Calculated properties

We ran HISS on orthorhombic Ge4 Li2 O9 [Pca2₁, no. 29] and found that its calculated E_g is 6.18 eV.

We ran PBEsol+D3(BJ)-ATM on monoclinic Cd6 S2 Se3 Te1 [Cm, no. 8] (+1.6% (001) biaxial strain) and found that its calculated E_g is 0.29 eV.

When monoclinic calcium tantalum oxide CaTaO₂ [C2/m, no. 12] (at the lattice parameters of CaVO₂) is calculated with TASK, the calculated E_g is 0.00 eV.

When Ti8CoIr [P21/m] (+1.5% shear strain between [001] and [100]) is calculated with DFT-r2SCAN, the calculated E_g is 0.00 eV.

Experimentally, CdSe0.8Te0.2 (alloy, P63mc) has a band gap of 1.56 eV (film, optical absorption). We ran DFT-HSE06 on rhombohedral Cd5 Se4 Te1 [R3m, no. 160] (+0.5% (112̄0) biaxial strain) and found that its calculated E_g is 0.84 eV.

We ran HSE06+D3 on monoclinic Br2 Cl4 H1 Os1 [C2/m, no. 12] (-3% (100) biaxial strain) and found that its calculated E_g is 1.80 eV.

When trigonal Hf4 S1 Se9 Zr1 [P3m1, no. 156] is calculated with HSE06+D3(BJ), the calculated E_g is 0.81 eV.

When hexagonal scandium cobalt carbide ScCo₂C [P6₂22, no. 180] (at a pressure of 2.5 GPa) is calculated with mBEEF, the calculated E_g is 0.00 eV.